First-principles data

According to r²SCAN, tetragonal YbIrIn5 in P4/mmm has a K_0 of 75 GPa.

At the r2SCAN+rVV10 level, monoclinic In2Po2Te in Cc shows a formation enthalpy of -0.31 eV per atom.

At the r²SCAN level, orthorhombic MnFe3B in Pmmn shows a site magnetic moment (max.) of 2.83 μ_B, a J_s of 2.23 T, an abs(P(E_F)) of 37 % and an energy change from FM to the most stable non-FM ordering of 5 meV per magnetic atom.

According to r2SCAN+rVV10, orthorhombic InAl2Sb3 in Imm2 has a mass per unit volume of 4.79 g/cm^3, an E_hull (compound itself excluded from the hull) of 3 meV per atom and an energy of cohesion of 3.31 eV per atom.

Experimentally, SrZnO2 (Pnma) has a band gap of 3.95 eV (nanostructure, optical absorption edge). According to HSE, tetragonal SrZnO2 in I-42d has a computed VBM–CBM gap of 3.57 eV.

At the r²SCAN level, ZrNbF8 in Cmmm shows a formation enthalpy of -3.58 eV per atom.

According to r2SCAN+U, orthorhombic Cs2MnV2O6Cl2 in Cmm2 has a magnetic moment of 0.00 Bohr magnetons per atom.

According to HSE, Na2PdH3 in Cmmm has a magnetic moment of 0.00 Bohr magnetons per atom.

Measurements on Ni2TiSn (Fm-3m) find a formation enthalpy of -187 kJ/mol (298 K, direct reaction calorimetry). According to GGA-PBEsol, L21 Ni2TiSn has a formation enthalpy of -0.48 eV per atom.

In the lab, WO3 (P21/c) shows a density of 7.16 g/cm³. At the r2SCAN+D4 level, orthorhombic WO3 in P212121 shows a mass per unit volume of 7.40 g/cm^3.

According to r²SCAN, MnAlSi in I4mm (no spin) has an average volume per atom of 11.9 Å³ per atom.

At the diffusion Monte Carlo on cohesion (with LDA's fixed nodes) level, orthorhombic BeB7 in Ima2 shows a DMC atomization energy per atom of 5.74 eV per atom.

According to HSE, rhombohedral PbGeF6 in R-3 has a computed VBM–CBM gap of 6.75 eV.

At the r2SCANh level, Ag3BS3 in R3 shows a magnetic moment of 0.00 Bohr magnetons per atom.

At the r2SCAN+U level, tetragonal K2CoPdF6 in P4/mmm shows a site magnetic moment (max.) of 2.58 μ_B, a J_s of 0.00 T and an energy change from FM to the most stable non-FM ordering of -187 meV per magnetic atom.

At the r2SCAN+D4 level, orthorhombic IrSe2Br in Pca21 shows a formation enthalpy of -0.45 eV per atom.